a photodiode's simulation (drift-diffusion, with HSE06's gap and AMSET on r2SCAN's bands) run on AgCdAlTe3 in Cm, wavelength: 540, thickness: 2000, diameter: 50, bias: 3, gap: HSE06, bands: semilocal finished: photodiode cut-off frequency = 12.07 GHz, QE at 540 nm = 100 %, product of 3 dB bandwidth and QE = 12.07 GHz, saturation current density J_sat = 580.9 A/cm²
r²SCAN run on Sc2TeO6 (scandium tellurate) in P321, No. 150, (01-11) face (remark: may be polar) finished: surface energy per unit area = 1.35 J/m²
GGA-PBEsol run on Chevrel-phase Mo6NaSe8 finished: modulus of rigidity (G) = 15 GPa, Young's modulus of elasticity = 41 GPa
r²SCAN run on Al4AsP3 in P-43m, No. 215, (210) face (remark: may be polar) finished: surface energy per unit area = 1.35 J/m²
r2SCAN+rVV10 run on Nd4O4Se3 in Amm2, No. 38 finished: modulus of rigidity (G) = 33 GPa, Young's modulus of elasticity = 89 GPa
r²SCAN run on CuNa3O2 in P42/mnm, No. 136, (101) face finished: surface energy per unit area = 0.52 J/m²
r²SCAN run on Sn2InNa in P212121, No. 19 finished: modulus of rigidity (G) = 20 GPa, Young's modulus of elasticity = 51 GPa
PBEsol, for the best-conducting or the mean polarisation run on Sc3GeS2 in Immm, No. 71, wavelength: 633, thickness: 10 (remark: above a zero of ε1 at 1.09 eV that is too damped to count) finished: first plasmon energy Ep (best-conducting or mean polarisation) = 17.91 eV
Boltzmann equation in r2SCAN+rVV10 run on InAsSe in Pnma, No. 62 finished: ratio of coherence conductivity κc to total lattice thermal conductivity κL at room temperature (BTE with the r2SCAN functional) = 1.49 %, κL,max/κL,min at room temperature (r2SCAN, BTE) = 11.78, κ_lat along the lowest-conductivity axis (T = 300 K, BTE, r²SCAN) = 0.93 W m⁻¹ K⁻¹, average relative linewidth ⟨Γ/ω⟩ at room temperature from the r2SCAN phonon Boltzmann equation = 1.38 %, average lattice thermal conductivity at room temperature from the Boltzmann transport equation with r2SCAN = 5.35 W m⁻¹ K⁻¹
r²SCAN run on BiMgO3 in R3 finished: lattice thermal conductivity κa at room temperature from r2SCAN BTE calculations = 3.49 W m⁻¹ K⁻¹, r2SCAN lattice thermal conductivity κL in the b direction at room temperature from the phonon Boltzmann equation = 3.49 W m⁻¹ K⁻¹, κL along c at room temperature (r2SCAN-BTE) = 3.61 W m⁻¹ K⁻¹, phonon mean free path at 50% cumulative lattice thermal conductivity at room temperature (BTE, r2SCAN) = 56.0 nm, average lattice thermal conductivity κL at room temperature without isotope scattering (Boltzmann transport equation, r2SCAN) = 3.54 W m⁻¹ K⁻¹, four-phonon contribution to the total scattering rate of heat-carrying phonons at room temperature (BTE, r2SCAN) = 6.0 %
r2SCAN, intrinsic part, bands filled at 300 K run on Zr4HfC5 in R-3m, No. 166 finished: SHC for spin along the spin-current direction (r2SCAN) = 2 ħ/e S/cm, spin Hall conductivity (r2SCAN) = -322 ħ/e S/cm
r2SCANh run on tetragonal strontium tin oxide in I4/mcm, No. 140 (remark: without LO-TO splitting) finished: ω_max(Γ) = 793 cm-1
perturbation theory (r2SCAN) run on Na2ZnSiO4 (sodium zinc orthosilicate) in Pc, No. 7 finished: AMSET input high-frequency relative permittivity = 2.6
r2SCAN+rVV10 run on ScY3O6 in R-3, No. 148 finished: cell volume per atom = 14.0 Å3/atom
r²SCAN run on Ca8Fe3N8 in C2/m finished: ρλ figure of merit = 121.3 10⁻¹⁶ Ω m², best-axis resistivity scaling figure of merit ρ0 × λ = 80.3 10⁻¹⁶ Ω m², ρ0λ along the worst transport axis = 268.1 10⁻¹⁶ Ω m², majority-minus-minority spin polarisation of the current = 100 %
Kwant, on bands from HSE06 with spin-orbit coupling run on GaInCuAgTe4 in I-4, No. 82 finished: J_peak (forward tunnelling) = 5.61 log₁₀ of A/cm², zero-bias tunnelling resistance-area product R0A = -6.8 log₁₀ of Ω cm², J_tunnel at 0.3 V reverse bias = 6.6 log₁₀ of A/cm²
r2SCANh run on Rb2TeS4 in C2/m, No. 12 finished: total magnetic moment per atom = 0.00 μB/atom
r²SCAN run on CdRh2O4 in Fd-3m, (100) surface finished: surface energy per unit area = 1.66 J/m²
Boltzmann equation in r2SCAN run on Mg4GeN4 in P-1, No. 2, temperature: 300 finished: mean phonon thermal conductivity at room temperature calculated with the r2SCAN functional = 13.77 W m⁻¹ K⁻¹, κ_lat along the lowest-conductivity axis (T = 300 K, BTE, r²SCAN) = 12.39 W m⁻¹ K⁻¹, κL,max/κL,min at room temperature (r2SCAN, BTE) = 1.22, average relative linewidth ⟨Γ/ω⟩ at room temperature from the r2SCAN phonon Boltzmann equation = 1.10 %, ratio of coherence conductivity κc to total lattice thermal conductivity κL at room temperature (BTE with the r2SCAN functional) = 3.85 %
r2SCANh run on LaMoO4 in C2/c finished: computed bandgap = 1.08 eV
r²SCAN run on SnGaCu2 in Fm-3m, No. 225 finished: mass density = 8.11 g/cm^3, energy relative to competing phases = 331 meV atom⁻¹, crystal binding energy relative to isolated atoms = 3.23 eV/atom, density of states at the Fermi level = 0.43 per eV per atom
r²SCAN run on orthorhombic perovskite GaTbO3 finished: mass density = 8.33 g/cm^3, energy relative to competing phases = 24 meV atom⁻¹
r2SCAN+U run on Mn7Sr7O20 in P2/m, No. 10 finished: mass density = 5.61 g/cm^3, energy relative to competing phases = 23 meV atom⁻¹
r²SCAN run on BaSrTi2O6 in P4mm, (100) surface finished: surface energy per unit area = 1.18 J/m²
DFT-LDA run on D023-Ga3Zr, (114) face finished: WF = 4.39 eV
r2SCAN+rVV10 run on CaHgCd2Se4 in I-42m, (102) surface finished: surface energy per unit area = 0.44 J/m²
r²SCAN run on BaAgO2 in P4/mmm finished: variation of reflectance R with polarisation at 633 nm = 45 points, imaginary part of the interband dielectric function averaged over 800–2500 nm = 0.3, average C_abs/V of a small sphere in water (λ = 700–1350 nm) = 14.9 μm² per μm³, average C_abs/V of a small sphere in water (λ = 400–700 nm) = 26.0 μm² per μm³
Boltzmann equation in the hybrid HSE06 run on InZn2AgTe4 in I-42m, No. 121 finished: proportion of lattice thermal conductivity due to interband phonon tunnelling at room temperature (Boltzmann transport, HSE06) = 1.90 %, κL,max/κL,min at room temperature (HSE06, BTE) = 1.02, κL along the lowest-κ direction at room temperature (HSE06, BTE) = 4.23 W m⁻¹ K⁻¹, average phonon linewidth-to-frequency ratio at room temperature from the Boltzmann transport equation with HSE06 = 1.49 %, average lattice thermal conductivity at room temperature (HSE06) = 4.28 W m⁻¹ K⁻¹
r²SCAN run on Al5C3N in P63/mmc, No. 194, NM calculation finished: cell volume per atom = 11.1 Å3/atom; vs measured: Al5C3N (P63mc): volume 11.22 Å³/atom (diffraction)
the Boltzmann equation for a metal (r2SCAN, scaled by Ziman's formula, with PBEsol's spin-orbit correction) run on Bi2Ca in Cmcm, No. 63 finished: phonon contribution to the resistivity at 77 K from Ziman's formula with the r2SCAN functional and any spin-orbit coupling (SOC) correction = 21.17 uOhm cm
r²SCAN run on In6AgBa in P4/mmm, No. 123, (100) face finished: surface energy per unit area = 0.60 J/m²
r²SCAN run on IrFeCuS4 in Imma, No. 74 finished: modulus of rigidity (G) = 46 GPa, Young's modulus of elasticity = 121 GPa